formula, symmetry, system, method, atomic volume [Å3/atom], observed
8H-ZnS, P63mc, -3.6% biaxial strain in the (10-10) plane, DFT-PBEsol, 18.4, "unstrained ZnS (8-layer polytype, P63mc): volume = 19.71 Å³/atom (diffraction)"
TaVPd2Al2, P-4m2, -, DFT-r2SCAN, 17.4, -